How well do first-principles methods describe K2Au3 (Immm)?

Volume. Calculations give 26.25 Å³/atom with GGA-PBEsol, 27.03 Å³/atom with r²SCAN, 27.27 Å³/atom with PET-MAD-S 1.6 (machine-learned potential), 26.32 Å³/atom with PET-OMAD-S (machine-learned potential), 25.16 Å³/atom with DFT-LDA and 26.29 Å³/atom with r2SCAN+rVV10. Measurements give 27.04 Å³/atom (diffraction).